compound; symmetry; case; functional; volume per atom [Å³/atom]; expt.
RhPt2Zn4; I4/mmm; -; DFT (PBEsol); 15.0; -
Al4As3Sb; Pmm2; external pressure of 4.5 GPa; DFT (PBEsol); 23.0; -
hcp cadmium; -; -; HSE06 hybrid DFT; 22.0; volume 21.59 Å³/atom (diffraction)
scheelite-type strontium molybdate; I41/a; -; DFT (PBEsol); 14.4; volume 14.59 Å³/atom (diffraction)
C6NbSi5; P3m1; -; PET-OMAD-S (machine-learned potential); 11.0; -
S3SeTi2; Pm; -; r²SCAN+rVV10; 20.0; -
As3ScSe4Te2; Cm; -; PET-OMAD-S+D3(BJ) (machine-learned potential); 23.1; -
zinc-blende ZnSe; F-43m; -; r2SCAN meta-GGA; 22.7; volume 22.55 Å³/atom (diffraction)